We ran r²SCAN+rVV10 on the (21-30) surface plane of erbium(III) chloride (ErCl$_{3}$) in P6$_{3}$/mmc and found that its surface energy is 0.07 J m-2.
We ran r2SCAN on CaMg(AsO$_{4}$)F in C2/c and found that its theoretical band gap is 5.11 eV.
When a Ni$_{7}$PdGe$_{8}$(10-1) slab in P-1 (without spin polarization) is calculated with r2SCAN, the WF is 4.62 eV.
We ran BSE on r²SCAN on BiInS in C2/m and found that its S K-edge linear dichroism is 0.18 Mb and its BSE core-exciton binding energy of the first S K-edge peak is -0.6 eV.
We ran r2SCAN on ScAuAl$_{2}$ in Cmcm and found that its charge-current spin polarization P$_{j}$ (majority spin positive) is 0.00 %, its minimum plasma energy ħω_p over all directions is 3.35 eV, its ω$_{p}$ (maximum over directions) is 3.88 eV, its resistivity–MFP product is 21.8 10⁻¹⁶ Ω m², its best-axis ρλ product is 18.0 10⁻¹⁶ Ω m² and its (ρλ)_max (worst axis) is 28.0 10⁻¹⁶ Ω m².
When the (210) surface of Ba2SmSbO6 in Fm-3m is calculated with r²SCAN+rVV10, the surface energy is 1.52 J m-2.
We ran r2SCAN on B2 iron monosilicide and found that its G is 138 GPa and its modulus of elasticity in tension is 355 GPa. Experimentally, FeSi (P213) has a shear modulus of 116.5 GPa (ultrasonic interferometry with synchrotron X-rays) and a Young's modulus of 310 GPa.
We ran r2SCAN on CdI2-type YbI2 in P-3m1 and found that its G is 6 GPa and its modulus of elasticity in tension is 15 GPa.
We ran r2SCAN on LaIr2Zn2 in I4/mmm and found that its heat of formation is -0.54 eV atom⁻¹.
When UCoSn in P-62m is calculated with r2SCAN, the spectral width of the hyperbolic region is 0.00 eV, the C* is 4, the CIE 1976 lightness (L*) is 79.1, the a* (+ red, − green) is -2, the CIELAB yellow-blue coordinate b* is 4 and the lowest principal plasma energy is 1.64 eV.
When CaMo$_{2}$O$_{4}$ in Fd-3m is calculated with Boltzmann equation in r²SCAN+U, the coherence fraction κ$_{C}$/κ$_{L}$ at 300 K (r2SCAN+U, BTE) is 4.00 % and the average phonon linewidth-to-frequency ratio at 300 K from the Boltzmann transport equation with r2SCAN+U is 0.80 %.
When Zr2Co6C in Fm-3m is calculated with r2SCAN, the D$_{calc}$ is 8.72 g/cm3, the formation energy with respect to competing phases is 179 meV atom⁻¹, the atomisation energy per atom is 5.39 eV atom⁻¹ and the DOS(E$_{F}$) is 0.29 per eV per atom.
When magnesium ditantalate (MgTa$_{2}$O$_{6}$) in P4$_{2}$/mnm (temperature: 300, mass of: Ta, mass: 121.8) is calculated with Boltzmann equation in the hybrid HSE06, with Ta's mass set to 121.8, the proportion of lattice thermal conductivity due to interband phonon tunnelling at 300 K (Boltzmann transport, HSE06, modified mass for one element) is 8.98 %, the four-phonon scattering fraction for heat-carrying phonons at 300 K (BTE, HSE06, one element's mass changed) is 13.0 %, the phonon mean free path at 50% cumulative lattice thermal conductivity at 300 K (BTE, HSE06, one element's mass changed) is 24.6 nm, the a-axis lattice thermal conductivity at 300 K (BTE, HSE06, atomic mass of one element modified) is 7.18 W m-1 K-1, the HSE06 phonon thermal conductivity in the b direction at 300 K from Boltzmann transport theory with one element's mass artificially altered is 7.18 W m-1 K-1 and the lattice thermal conductivity along the c axis at 300 K (BTE, HSE06) with the atomic mass of one element altered is 6.50 W m-1 K-1.
When LaAuO$_{3}$ in Pbcm is calculated with an optimally tuned hybrid (PBE-based, with a spin-orbit correction), the excess of the minimum direct energy gap over E$_{g}$ as predicted by the optimally tuned hybrid is 0.00 eV.
We ran r2SCAN on Li$_{3}$Mn$_{2}$(P$_{2}$O$_{7}$)$_{2}$ in P1 and found that its volume per atom is 11.7 Å^3/atom.
When Cu2ZnSnTeSe3 in Cm is calculated with r2SCAN, the D$_{calc}$ is 5.74 g/cm3, the formation energy with respect to competing phases is 28 meV atom⁻¹ and the atomisation energy per atom is 3.21 eV atom⁻¹.
We ran r2SCAN on a TiIrBe$_{2}$(111) slab in Fm-3m and found that its surface energy is 2.29 J m-2.
We ran HSE06 on Al$_{2}$Sn$_{2}$O$_{7}$ in C2/c and found that its total (electronic + ionic) dielectric constant is 7.8.
When ordered Hf$_{0.5}$Zr$_{0.5}$W$_{2}$ in F-43m is calculated with r2SCAN, the bulk elastic modulus is 227 GPa.
When CdIn4Sb4S in R3m is calculated with r²SCAN with spin-orbit coupling, the signed inversion gap at the r2SCAN level (positive if normal, negative if inverted) is -0.18 eV.
When AgCoF$_{5}$ in C2/c is calculated with r²SCAN+U, the heat of formation is -1.79 eV atom⁻¹.
When SrZn2As2 in P-3m1 is calculated with HSE06, the theoretical band gap is 1.15 eV.
When InSnSb in P3m1 is calculated with r²SCAN+rVV10, for the best-conducting or the mean polarisation (remark: above a zero of ε1 at 0.89 eV that is too damped to count), the lowest plasmon energy ħω_p (highest-conductivity or averaged polarization) is 13.56 eV.
We ran r2SCAN on dihafnium nitride (Hf$_{2}$N) in Pnnm and found that its volume per atom is 15.3 Å^3/atom.